| crystal | symmetry | functional | V/N [Å³/atom] | observed |
|---|---|---|---|---|
| MoPt8 intermetallic | I4/mmm | PET-OMat-S (machine-learned potential) | 16 | - |
| InGaAl4Se6 | Cm | HSE06+D3 | 26 | - |
| Co4Hf2Si3Ge | Amm2 | r2SCAN | 13 | - |
| B1 strontium sulfide | - | PBEsol | 27 | volume 27.14 Å³/atom (diffraction) |